Computed values

crystal & symmetry & system & method & remark & result & expt. \\
\hline
orthorhombic SnCdZn3Ag3 & #25 & - & DFT-PBEsol & doubtful: the k-mesh, or the interpolation on it, may be too coarse & mean density of states in a window of roughly ±0.2 eV centred on EF 0.304 states/eV per atom & - \\
Zr3TiSi4 & Pm & - & TPSS & - & mean density of states in a window of roughly ±0.2 eV centred on EF 0.285 states/eV per atom & - \\
orthorhombic Sn5Ge & #22 & ε_biax = -3% in the (001) plane & DFT-PBEsol & - & mean density of states in a window of roughly ±0.2 eV centred on EF 0.450 states/eV per atom; E_strained − E_unstrained 15.88 meV/atom; mean in-plane normal stress in the tension-positive convention -3.365 GPa & - \\
rhombohedral Cu2Ni2Co & #160 & under 5 GPa pressure & DFT (LDA) & - & mean density of states in a window of roughly ±0.2 eV centred on EF 0.951 states/eV per atom; DOS spin polarization near EF -50.58 %; maximum spin magnetic moment on a single atom 1.455 Bohr magnetons & - \\
1T-platinum diselenide & #164 & - & PBE+D3(BJ) & - & mean density of states in a window of roughly ±0.2 eV centred on EF 0.245 states/eV per atom; G_Hill 43.76 GPa; isotropic Young's modulus in the Voigt–Reuss–Hill (VRH) scheme 108.7 GPa; single-crystal elastic constant C11 192.4 GPa; single-crystal elastic constant C12 61.76 GPa; single-crystal elastic constant C13 42.91 GPa & - \\
trigonal ZrPbNAs & #156 & at the lattice parameters of PbVNAs & rev-vdW-DF2 & - & mean density of states in a window of roughly ±0.2 eV centred on EF 0.379 states/eV per atom; mean Fermi speed 7.322 10⁵ m/s & - \\
tetragonal iron(II) oxide & #131 & - & DFT-r2SCAN & not the ground state & mean density of states in a window of roughly ±0.2 eV centred on EF 0.723 states/eV per atom; mean Fermi speed 2.222 10⁵ m/s; DOS spin polarization near EF -41.10 %; maximum spin magnetic moment on a single atom 2.201 Bohr magnetons & FeO (Fm-3m): ordered moment 4.03 μB (for Fe, for the composition Fe₀.₉₉O, at 8 K, by neutron diffraction, on a powder) \\
CrB-type calcium monosilicide & #63 & - & DFT-PBEsol & - & mean density of states in a window of roughly ±0.2 eV centred on EF 0.452 states/eV per atom; mean Fermi speed 3.403 10⁵ m/s & - \\
orthorhombic CdCuSi & #69 & - & PBE+D3(BJ) & - & mean density of states in a window of roughly ±0.2 eV centred on EF 0.330 states/eV per atom & - \\
TiMo2 & Fmmm & - & DFT-PBEsol & - & mean density of states in a window of roughly ±0.2 eV centred on EF 1.035 states/eV per atom; mean Fermi speed 4.672 10⁵ m/s & - \\
orthorhombic Ni2FeMn & #47 & under biaxial strain of +2% in the (100) plane, other dimensions fixed & DFT-PBEsol & - & mean density of states in a window of roughly ±0.2 eV centred on EF 0.850 states/eV per atom; DOS spin polarization near EF -51.85 %; maximum spin magnetic moment on a single atom 3.352 Bohr magnetons & - \\
rhombohedral Ni4GeSi3 & #146 & under biaxial strain of +3% in the (10-10) plane, other dimensions fixed & DFT-PBE & - & mean density of states in a window of roughly ±0.2 eV centred on EF 0.405 states/eV per atom; E_strained − E_unstrained 21.68 meV/atom; mean in-plane normal stress in the tension-positive convention 8.850 GPa & - \\